Computed values

Experimentally, BaZr0.5Ti0.5O3 (alloy, Pm-3m) at ambient pressure has a band gap of 3.3 eV (diffuse reflectance). According to HSE06 hybrid DFT, ordered BaZr0.5Ti0.5O3 (space group Pmm2) (at 6 GPa) has a calculated bandgap of 3.92 eV.
At the HSE06@PBE level, the zinc tin oxide ZnSnO2 (space group Pm) shows a calculated bandgap of 1.48 eV.
At the optB88-vdW level, the rubidium lanthanum fluoride RbLaF4 (space group R-3m) (+1.6% (0001) biaxial strain, out-of-plane dimension fixed) shows a calculated bandgap of 6.28 eV.
According to r2SCAN+rVV10, an ultrathin sheet of tantalum molybdenum sulfide TaMo3S8 has a calculated bandgap of 0.00 eV.